At the DFT-r2SCAN level, Rb2AlHF4 (space group P4/mmm) shows an energy above hull of 21 meV/atom, a cohesive energy of 4.23 eV/atom and a density of 3.22 g/cm³.
According to DFT-r2SCAN, BaTi4N6 (space group Cmcm) has an electrons per atom (filled shells, Ba 5p) of 5.9, a band centre from the valence band top (filled shells, Ba 5p) of -11.37 eV, an electrons per atom (filled shells, Ti 3d) of 2.2, a band centre from the valence band top (filled shells, Ti 3d) of -3.21 eV, an electrons per atom (filled shells, N 2p) of 4.2 and a band centre from the valence band top (filled shells, N 2p) of -2.89 eV.
At the DFT-r2SCAN level, Ba2Mg5Ag3 (space group Ibam) shows a mean Bader charge (Ba) of 1.18 e, a mean Bader charge (Mg) of 0.77 e and a mean Bader charge (Ag) of -2.08 e.
At the r²SCAN+rVV10 level, Y4As3 (space group R-3m) shows a resistivity times mean free path along worst axis of 54.8 ×10⁻¹⁶ Ω m².
At the r²SCAN+rVV10 level, arsenic nitride (AsN) (space group Cm) shows a bulk over shear modulus of 1.56, a longitudinal sound speed of 3.04 km/s, a transverse sound speed of 1.79 km/s, a mean sound speed of 1.98 km/s, a Debye temperature of 206 K and a minimum lattice thermal conductivity of 0.45 W/(m K).
According to r²SCAN+rVV10, SbICl6 (space group P-1) has a band centre from the valence band top (filled shells, Cl 3p) of -2.25 eV.
At the DFT-r2SCAN level, NiAsTe (space group P21/c) shows a resistivity times mean free path along worst axis of 21.3 ×10⁻¹⁶ Ω m².
At the DFT-r2SCAN level, Ti2TaZn3 (space group P4/mmm) shows a bulk modulus of 133 GPa.
At the DFT-r2SCAN level, Eu2VO4(CO3) (space group P-1) shows a plasma frequency of 0.20 eV, a rms Fermi velocity of 0.12 ×10⁵ m/s, a resistivity times mean free path of 163 ×10⁻¹⁶ Ω m², a lowest plasma frequency of 0.18 eV, a highest plasma frequency of 0.22 eV and a resistivity times mean free path along best axis of 140 ×10⁻¹⁶ Ω m².
At the DFT-r2SCAN level, NbP4O12 (space group C2/c) shows an elastic constant (C11) of 126 GPa, an elastic constant (C12) of 7.0 GPa, an elastic constant (C13) of 16.9 GPa, an elastic constant (C22) of 75.3 GPa, an elastic constant (C23) of 18.9 GPa and an elastic constant (C33) of 36.3 GPa.
According to DFT-HSE06, PdSnSe3 (space group C2/m) has a computed least direct gap of 1.74 eV, a computed band gap with spin-orbit coupling of 1.42 eV and a computed least direct gap with spin-orbit coupling of 1.71 eV.
At the r²SCAN+rVV10 level, gold tribromide (AuBr3) (space group P2_1/c) shows a volume of 29.7 Å³/atom. As measured, it has a volume of 30.66 Å³/atom (diffraction).
According to DFT-r2SCAN, Mn2CrAl (space group Fm-3m) has an interband ε2 (3 eV) of 18 and an interband ε2 (5 eV) of 9.3.
According to DFT-HSE06, Cu2PuBr8 (space group C2/m) has a computed band gap of 1.33 eV.
According to DFT-r2SCAN, EuSbO4 (space group P21/c) has a field gradient Vzz (Sb) of 5.69 ×10²¹ V/m², a field gradient's asymmetry (Sb) of 0.17, a quadrupole coupling size (Sb) of 74.7 MHz and a highest NQR line (Sb) of 22.3 MHz.
According to DFT-r2SCAN, Ba2PdPt4Ge3 (space group P-4m2) has a permittivity at 633 nm (ε1) of -2.0 and a permittivity at 633 nm (ε2) of 13.